Computed values

Task: estimate the r²SCAN+rVV10 result for RbClO3 (space group R3m, rhombohedral).
Answer: a 6.022 Å and c-axis length 7.898 Å
In the lab, RbClO3 (R3m) shows a = 6.092, c = 8.129 Å (KBrO3 type).

Task: estimate the r²SCAN0 result for VCl3 (space group R-3, rhombohedral).
Answer: spin magnetic moment of V 1.76 Bohr magnetons

Task: estimate the r²SCAN0 result for Cs2AgSbCl6 double perovskite (space group Fm-3m).
Answer: heat of formation -1.53 eV atom⁻¹

Task: estimate the PBE result for fluorite UO2.
Answer: heat of formation -3.26 eV atom⁻¹
As measured, UO2 (Fm-3m) has a formation enthalpy of -1085 kJ/mol (uraninite, 298.15 K, combustion calorimetry).

Q: What does LC-ωPBE give for MoNa3O4Cl (space group P4/nmm, tetragonal) (at the r2SCAN geometry)?
A: The theoretical band gap is 11.52 eV.

Q: What does r²SCAN0 give for jacobsite (Fe2MnO4)?
A: The K0 is 188 GPa.
Experiment gives it a bulk modulus of 185 GPa (spinel).

Task: estimate the PBE+D3 result for CuAs2O4 (space group P4_2/mbc, tetragonal).
Answer: C33 136 GPa, C44 4.2 GPa and C66 23.0 GPa

Q: What does vdW-DF-cx give for Na2In2GeSe6 (space group Cc)?
A: The a is 12.704 Å, the b-axis lattice constant is 8.177 Å, the c-axis length is 12.801 Å and the β is 108.78 °.

Task: estimate the optB88-vdW result for HgCl (space group I4/mmm).
Answer: theoretical band gap 2.20 eV
In the lab, it shows a band gap of 3.5 eV.

Task: estimate the BLYP result for SnMgSrSe4 (space group Fdd2, orthorhombic).
Answer: average volume per atom 32.0 Å^3/atom
Experiment gives it a volume of 28.47 Å³/atom (293 K, diffraction).

Task: estimate the optB86b-vdW result for cubic perovskite MnKF3 (space group Pm-3m, cubic).
Answer: spin magnetic moment of Mn 4.12 Bohr magnetons
Measurements on it find an ordered moment of 5.1 μB (perovskite, for Mn, neutron diffraction).

Task: estimate the HSE06 result for YbCl2 (space group Pbca).
Answer: heat of formation -2.50 eV atom⁻¹
Experiment gives it a formation enthalpy of -800 kJ/mol (298 K).

Q: What does r²SCAN+D3 give for CsCuZrS3 (space group Cmcm)?
A: The heat of formation is -1.51 eV atom⁻¹.

Task: estimate the r²SCANh result for Zn3As2 (space group P4_2/nmc, tetragonal) (at the r2SCAN geometry).
Answer: theoretical direct band gap 0.71 eV
In the lab, Zn3As2 (I41/acd) shows a band gap of 1.0 eV.

Task: estimate the optB86b-vdW result for CeCu2Si2 (space group I4/mmm).
Answer: spin magnetic moment of Ce 0.45 Bohr magnetons
Experimentally, CeCu2Si2 (I4/mmm) has an ordered moment of 0.1 μB (for Ce, spin-density wave, stoichiometric, approximate, neutron scattering).

Q: What does optB86b-vdW give for CsNbB2O6 (space group Pmn21)?
A: The heat of formation is -2.65 eV atom⁻¹.

Task: estimate the HSE06 result for Rb4GeP4S12 (space group C2/c, monoclinic).
Answer: a 12.848 Å, b-axis lattice constant 8.365 Å, c-axis length 24.070 Å and β 101.94 °

Q: What does vdW-DF-cx give for orthorhombic Cr3C2?
A: The heat of formation is -0.22 eV atom⁻¹.
Measurements on it find a formation enthalpy of -85.4 kJ/mol (298 K).

Q: What does vdW-DF-cx, Reuss's bound, as under hydrostatic pressure give for sphene (TiCaSiO5) (space group C2/c, monoclinic)?
A: The K0 is 125 GPa.
In the lab, it shows a bulk modulus of 131.4 GPa (titanite A2/a, isothermal, high-pressure A2/a phase, fit to data above 3.6 GPa, K' fixed at 4, high-pressure X-ray diffraction).

Q: What does HSEsol give for HfB2O5 (space group P2_1/c, monoclinic)?
A: The average volume per atom is 8.3 Å^3/atom.

Q: What does BEEF-vdW give for ScNdO3 (space group Pnma, orthorhombic)?
A: The average volume per atom is 13.3 Å^3/atom.
Experiment gives it a volume of 12.91 Å³/atom (diffraction).

Q: What does LDA give for Cs2AgBiCl6 double perovskite (space group Fm-3m)?
A: The theoretical band gap is 1.42 eV.
As measured, Cs2AgBiCl6 (Fm-3m) has a band gap of 2.77 eV (double perovskite).

Task: estimate the r2SCAN result for marcasite-type RuSb2 (space group Pnnm, orthorhombic).
Answer: a 5.982 Å, b-axis lattice constant 6.716 Å and c-axis length 3.217 Å
In the lab, it shows a = 5.951, b = 6.674, c = 3.179 Å (X-ray diffraction, on the paper's own axes).

Q: What does RPBE give for Nb6K4O17 (space group Pna2_1, orthorhombic) (remark: without LO-TO splitting)?
A: The highest phonon wavenumber at q = 0 (without LO–TO splitting) is 873 1/cm.